Calculated properties

Formula; Symmetry; measured; Theory; V/N [Å^3/atom]
ordered Mg₀.₂₅Zn₀.₇₅O; Pm-3m; -; MACE-MPA-0+D3(BJ) (machine-learned potential); 9.8
Co₃PdSi₄; R3; -; GGA-PBEsol; 11.4
InP₃O₉; Cc; volume 13.12 Å³/atom (diffraction); MACE-MPA-0 (machine-learned potential); 14.0
Si₃Ge₂Sn; P3m1; -; SevenNet-0 (machine-learned potential); 23.5
ordered Ge₀.₂₅Si₀.₇₅; Imm2; -; rev-vdW-DF2; 21.1
NiTe₂; C2/m; NiTe2 (P-3m1): volume 22.94 Å³/atom (diffraction); PBE+D3(BJ); 21.8
MgIr₂Si; Fm-3m; -; SevenNet-l3i5 (machine-learned potential); 13.7
W₂MoS₃Se₃; Cm; -; PBE+D3(BJ); 18.5